FeCo3Ni4 in Immm, +1.6% biaxial strain in the (100) plane; vdW-DF-C09; mean density of states in a window of roughly ±0.2 eV centred on EF 1.124 states/eV per atom; degree of spin polarisation around EF -70.34 %; maximum local spin moment 2.594 μB
RuPb2 in P4/mmm; RPA@r2SCAN; heat of formation 0.25 eV/atom
tetragonal MnIr5Al4 in P4/mmm; MACE-MPA-0 (machine-learned potential) (remark: without LO-TO splitting); highest Γ-point phonon frequency 393 cm-1
RuPtCu2Al2 in Fmm2; DFT (r2SCAN); mean atomic volume 13.9 Å^3/atom
α-MoB2 in P6/mmm, -0.5% uniaxial strain along [1-100]; hybrid DFT (HSE06); mean atomic volume 8.6 Å^3/atom; vs measured: unstrained MoB2 (P6/mmm): volume 8.27 Å³/atom (diffraction)
monoclinic YSc6InN8 in C2/m, +1% biaxial strain in the (001) plane; DFT (PBEsol); direction-averaged hole mass mh (harmonic mean) 0.379 m_0; strain energy 2.871 meV per atom; mean in-plane stress σ∥ (positive = tensile) 4.035 GPa
rhombohedral Ti8SiC3 in R-3m; DFT (r2SCAN); calculated bandgap 0.00 eV
rhombohedral AlAgF6 in R-3, -2% uniaxial strain along [0001]; DFT (PBEsol) (remark: doubtful: the average over energy may be far from the value at the Fermi level itself, and can even change the other way); mean density of states in a window of roughly ±0.2 eV centred on EF 1.326 states/eV per atom
Sr2Zr3O8 in C2/m, at 8 GPa; hybrid DFT (HSE06); electron effective mass m* 1.14 m_0
BeAl2SiN4 in I-42m; mBJ; electron effective mass m* 0.41 m_0
tetragonal UFe2Si2 in I4/mmm; DFT (PBEsol); mass density 9.665 g cm⁻³; mean distance to the closest neighbouring atom 2.393 Å; lattice parameter a 3.904 Å; length of lattice vector c 9.152 Å; average nearest-neighbor distance at the 4-coordinate Fe site 2.239 Å; vs measured: a = 3.945 Å
monoclinic SrV2MoO8 in C2/m, -2.25% biaxial strain in the (010) plane; MACE-MPA-0 (machine-learned potential); strain energy 5.277 meV per atom; mean in-plane stress σ∥ (positive = tensile) -2.414 GPa
orthorhombic MoCo2B4 in Immm; SevenNet-l3i5 (machine-learned potential); mean atomic volume 8.3 Å^3/atom; vs measured: volume 8.34 Å³/atom (diffraction)
hexagonal MgZnSn in P6_3/mmc, on the lattice of MgZnGe; DFT (PBEsol); mean density of states in a window of roughly ±0.2 eV centred on EF 0.252 states/eV per atom
cubic ScAgZn2 in Fm-3m; WC; mean atomic volume 16.0 Å^3/atom
tetragonal Cu2RhAl3 in P4/mmm; hybrid DFT (HSE06); mean density of states in a window of roughly ±0.2 eV centred on EF 0.258 states/eV per atom